First-principles data

According to GW (G0W0@PBE), rock-salt NaBr in Fm-3m (-1.2% biaxial strain in the (001) plane) has a theoretical minimum vertical band gap of 6.803 eV. In the lab, unstrained NaBr (Fm-3m) shows a band gap of 7.7 eV (single crystal).

According to PBEsol, B2 LaHg has a cell volume per atom of 28 Å³ per atom. In experiments on it, the volume is 28.25 Å³/atom (diffraction).

At the PBEsol level, ScBN2 in R3m shows a directional harmonic mean hole mass ⟨1/mh*⟩⁻¹ of 2.605 m_e.

According to PBEsol, Cd5S3Se2 in R3m (-1.5% biaxial strain in the (11-20) plane, other dimensions held) has a CBM effective mass of 0.09 m_e.

At the PBEsol level, MnS (manganous sulfide) in R-3m (ε_biax = -1.6% in the (0001) plane) shows a cell volume per atom of 16 Å³ per atom. Experiment gives unstrained MnS (F-43m) a volume of 21.95 Å³/atom (diffraction).

According to vdW-DF-cx, ZrTiV4Si12 in P2 (shear strain of +2.25% between the [100] and [010] directions) has an electronic density of states near the Fermi level (within about 0.4 eV) of 0.369 states/eV per atom, a strain energy Es of 2.462 meV atom⁻¹ and a shearing stress of 2.615 GPa.

At the MACE-MPA-0 (machine-learned potential) level, HfFe5Sn2Ge2 in Cm shows a cell volume per atom of 16 Å³ per atom.

At the SCAN level, MnPb in P2_13 shows an electronic density of states near the Fermi level (within about 0.2 eV) of 0.646 states/eV per atom, a spin polarisation in the vicinity of the Fermi level of -44.76 % and a largest local magnetic moment (spin contribution) of 3.755 μB.